Computed values

Within DFT-PBEsol, hexagonal Hf<sub>3</sub>Rh<sub>2</sub>CoAl<sub>3</sub> in P-62m is found to have a density of electronic states g(E) within roughly 0.2 eV on either side of the Fermi level of 0.697 states/eV per atom. RhGa2Al6 in P-62m was studied in HSE03+SOC, where its theoretical band gap equals 0.00 eV. Within LAK, hexagonal YPdP in P-6m2 is found to have an average volume per atom of 19.5 Å³ per atom. NiS2 in P63mc (-3.6% uniaxial strain along [11-20]) was studied in DFT-r2SCAN, where its density of electronic states g(E) within roughly 0.2 eV on either side of the Fermi level equals 0.307 states/eV per atom. Within PBEsol+SOC, SrMnAl6 in P4/mmm is found to have a net magnetization of 0.32 μB per atom. Measurements on WC (P-6m2) find a = 2.91 Å (hP2) and a density of 15630 kg/m³, or 15.63 g/cm³ (298 K). Within DFT-PBEsol, hexagonal WC in P-6m2 is found to have a lattice parameter a of 2.899 Å, a unit cell dimension c of 2.828 Å, a volumetric mass density of 15.81 g/cc and a ⟨d<sub>NN</sub>⟩ of 2.191 Å. double perovskite Ba<sub>2</sub>LuRuO<sub>6</sub> (relaxed from P-1) was studied in HSE12 (remark: not the ground state), where its theoretical band gap equals 2.66 eV. Within HSE12, Rb2KCu3As2 in R-3m is found to have a theoretical band gap of 2.33 eV. KHBr2 in R-3m was studied in HISS, where its average volume per atom equals 36.8 Å³ per atom. Within DFT-HSE06, rhombohedral PbCdSTe in R3m (ε<sub>biax</sub> = +3% in the (0001) plane, all other strains zero) is found to have a ⟨d<sub>NN</sub>⟩ of 3.014 Å, a shortest Cd–neighbor distance in the first coordination shell of 2.907 Å and a maximum first-shell Cd–neighbour separation r<sub>max</sub> of 3.091 Å. Within r²SCAN+D3(BJ), HfTiSe4 in P-1 is found to have an average volume per atom of 23.6 Å³ per atom. Within PET-OMat-S (machine-learned potential), rhombohedral Ga<sub>4</sub>B<sub>3</sub>N<sub>6</sub>As in R3m is found to have a lowest zone-center optical phonon frequency (negative if imaginary) of 30.95 cm⁻¹. Within DFT (LDA), hexagonal lead telluride (PbTe) in P6<sub>3</sub>/mmc (uniaxial ε_[0001] = +2%, ε<sub>⊥</sub> = 0) is found to have a total energy per atom referenced to zero strain of 3.512 meV atom⁻¹ and an applied uniaxial stress (σ > 0 for tension) of 1.651 GPa. Within TASK, trigonal ordered PbCd<sub>0.5</sub>Zn<sub>0.5</sub>OS in P3m1 (remark: doubtful) is found to have a harmonic average of the effective mass of holes over crystal directions of 0.750 m₀. Hf2VGe2 in P4/mbm was studied in DFT-HSE06, where its theoretical band gap equals 0.00 eV. orthorhombic PbSiGe<sub>2</sub> in Amm2 was studied in DFT-r2SCAN, where its average volume per atom equals 26.1 Å³ per atom. cubic IrRuZnGa in F-43m (under biaxial strain of +2% in the (110) plane) was studied in DFT-r2SCAN, where its volumetric mass density equals 12.81 g/cc, its ⟨d<sub>NN</sub>⟩ equals 2.589 Å, its shortest Ga–neighbor distance in the first coordination shell equals 2.586 Å, its maximum first-shell Ga–neighbour separation r<sub>max</sub> equals 2.660 Å and its out-of-plane strain ε<sub>⊥</sub> for the (110) orientation equals -1.653 %. Within PET-MAD-S 1.6+D3(BJ) (machine-learned potential), CsKTi2O12I2 in C2 (+2.4% biaxial strain in the (001) plane) is found to have a total energy per atom referenced to zero strain of 4.129 meV atom⁻¹ and a direction-averaged in-plane stress σ<sub>ip</sub> (positive for tension) of 1.673 GPa. rhombohedral LaAuTe<sub>2</sub> in R-3m was studied in DFT-r2SCAN, where its E<sub>form</sub> equals -0.92 eV/atom. Within MACE-MPA-0 (machine-learned potential), tetragonal Sn<sub>2</sub>HfO<sub>4</sub> in P4<sub>2</sub>/mbc is found to have an average volume per atom of 17.5 Å³ per atom. trigonal Cr<sub>4</sub>FeAl<sub>2</sub>O in P-3m1 was studied in DFT-PBEsol, where its theoretical band gap equals 0.00 eV. Within DFT-PBEsol, cubic CsRbNaYCl<sub>6</sub> in F-43m is found to have an average volume per atom of 29.9 Å³ per atom. monoclinic Ge<sub>2</sub>H<sub>12</sub>Al<sub>2</sub>N<sub>2</sub> in P2<sub>1</sub>/c was studied in vdW-DF3-opt1, where its theoretical band gap equals 3.37 eV. Within DFT-HSE06, orthorhombic CuCo<sub>5</sub> in Cmmm is found to have a net magnetization of 1.59 μB per atom. Within DFT-r2SCAN, La2Ni3MnGa4 in P-4m2 is found to have an elastic stiffness constant C<sub>13</sub> of 87.52 GPa, an elastic stiffness constant C<sub>33</sub> of 116.1 GPa, an elastic stiffness constant C<sub>44</sub> of 42.21 GPa, a highest spin moment of any atom of 3.806 μ_B, a Hill-averaged Poisson ratio of 0.374 and a longitudinal wave speed c<sub>L</sub> in a polycrystal of 4.228 km/s. In experiments on TaC (Fm-3m), the C44 is 190 GPa (B1, single crystal, neutron data), the Poisson's ratio is 0.24 (experiment of Brown et al. 1966) and the Debye temperature is 616 K (calorimetric, per gram-atom of alloy, low-temperature heat capacity). Within DFT-r2SCAN, cubic tantalum carbide is found to have an elastic stiffness constant C<sub>44</sub> of 193.0 GPa, a Hill-averaged Poisson ratio of 0.223, a longitudinal wave speed c<sub>L</sub> in a polycrystal of 6.711 km/s, a v<sub>t</sub> (polycrystal) of 4.006 km/s and a Θ<sub>D</sub> (elastic) of 591.7 K. Within DFT (LDA), orthorhombic InS in Pnnm is found to have a v<sub>t</sub> (polycrystal) of 2.002 km/s and a Θ<sub>D</sub> (elastic) of 236.3 K. Within optB86b-vdW, cubic LiZrCoSi in P-43m (remark: doubtful: it includes the strain energy of another functional's geometry) is found to have an E<sub>form</sub> of -0.42 eV/atom. tetragonal CsFe<sub>2</sub>P<sub>2</sub> in I4/mmm (lattice fixed to that of CsFe<sub>2</sub>As<sub>2</sub>) was studied in DFT-PBEsol (remark: doubtful), where its highest spin moment of any atom equals 0.189 μ_B. Within DFT (LDA), Sr2CdO2I2 in C2/m is found to have a lowest zone-center optical phonon frequency (negative if imaginary) of 60.85 cm⁻¹. Within r²SCAN+SOC, tetragonal Zr<sub>2</sub>AgNi<sub>3</sub>In<sub>2</sub> in P-4m2 (uniaxially strained by -1.5% along [001]) is found to have a density of electronic states g(E) within roughly 0.2 eV on either side of the Fermi level of 0.636 states/eV per atom. tetragonal MnCo<sub>2</sub>Tl<sub>3</sub> in P4/mmm was studied in DFT-PBEsol, where its v<sub>t</sub> (polycrystal) equals 1.533 km/s and its Θ<sub>D</sub> (elastic) equals 201.5 K.